Within r2SCAN meta-GGA, BaEuSi (Pnma) is found to have a mean atomic volume of 34 Å3/atom.
Within r2SCAN meta-GGA, tetragonal KAc₂AlO₅ (I4/mcm) is found to have a mean atomic volume of 16 Å3/atom.
CuV3(PO4)6 (R3) was studied in r2SCAN meta-GGA, where its mean atomic volume equals 12 Å3/atom.
Within r2SCAN meta-GGA, orthorhombic La₆CuIn₃ (Pnnm) is found to have a mean atomic volume of 32 Å3/atom.
Within r2SCAN meta-GGA, hexagonal AcAuZn (P6₃/mmc) is found to have a mean atomic volume of 25 Å3/atom.
Within r2SCAN meta-GGA, monoclinic Rb₃RhF₇ (Cm) is found to have a mean atomic volume of 19 Å3/atom.
Within r²SCAN+rVV10, monoclinic C₄H₁₆I₄N₂O₂Pb (P2₁/c) is found to have a mean atomic volume of 14 Å3/atom. As measured, it has a volume of 14.02 Å³/atom (293 K, diffraction).
tetragonal Ba₃Hf₂O₅S₂ (I4/mmm) was studied in r2SCAN meta-GGA, where its mean atomic volume equals 18 Å3/atom.
Within r²SCAN+U, AgCoCrF6 (P-31c) is found to have a mean atomic volume of 14 Å3/atom.
Within r2SCAN meta-GGA, Hf2Co3Pt3 (Pmmm) is found to have a mean atomic volume of 14 Å3/atom.
cubic Y₄RhAl (F-43m) was studied in r2SCAN meta-GGA, where its mean atomic volume equals 26 Å3/atom.
hexagonal Nb₂Mn₃Pt (P6₃/mmc) was studied in r2SCAN meta-GGA, where its mean atomic volume equals 15 Å3/atom.